First-principles data

Compound & Space group & Case & Theory & Remark & Result & experiment \\
\hline
MnFe5Ni6 & P4/mmm & -2% biaxial strain in the (001) plane & GGA-PBEsol & - & total magnetic moment per atom 1.38 μ_B/atom & - \\
trigonal WSiC₂ & No. 156 & +2.25% biaxial strain in (0001), no Poisson relaxation & GGA-PBEsol & - & min. optical phonon freq. at Γ (imag. as negative) 152.6 cm^-1 & - \\
Pb2ZrSnO6 & Pmm2 & - & MACE-MPA-0 (machine-learned potential) & - & V/N 14.8 Å3/atom & - \\
rhombohedral Zn₂ScAl₃O₈ & No. 166 & under biaxial strain of +0.8% in the (0001) plane & rigid-ion Morse (force field) & - & V/N 10.1 Å3/atom & - \\
Sc3BAlN5 & Cm & - & PET-OMAD-S (machine-learned potential) & - & arithmetic mean of the Voigt and Reuss shear moduli 100.1 GPa; Hill Young's modulus E_H 253.6 GPa; isotropic Poisson ratio (VRH) 0.266; longitudinal sound speed in the polycrystalline material 8.965 km s⁻¹; aggregate shear-wave velocity V_S 5.061 km s⁻¹; elastic Debye temperature θ_D 770.1 K & - \\
beta-LiAlH₄ & - & - & PBE+D3(BJ) & - & min. optical phonon freq. at Γ (imag. as negative) 146.1 cm^-1 & - \\
B1 CdS & - & - & r²SCAN+D3(BJ) & - & V/N 19.9 Å3/atom & CdS (F-43m): volume = 24.81 Å³/atom (diffraction) \\
SnGeBi₄Se₈ & - & freestanding sheet & r²SCAN & doubtful & CBM depth below vacuum 5.74 eV & - \\
orthorhombic SrTiO₃ & No. 38 & - & HSEsol & - & calculated lowest direct band-gap energy E_dir 3.728 eV & SrTiO3 (cubic perovskite, Pm-3m): smallest direct gap = 3.77 eV (single crystal, 300 K, spectroscopic ellipsometry) \\
orthorhombic SnC₂SiO₈ & No. 71 & - & GGA-PBE & doubtful & density of electronic states g(E) within roughly 0.4 eV on either side of the Fermi level 0.298 states/eV per atom & - \\
trigonal In₂AlBi₃ & No. 156 & - & PET-MAD-S 1.6 (machine-learned potential) & without LO-TO splitting & highest-frequency Γ mode without LO–TO splitting 280 cm^-1 & - \\
rhombohedral Sc₂GaAlO₆ & No. 146 & - & GGA-PBEsol & - & V/N 10.3 Å3/atom & - \\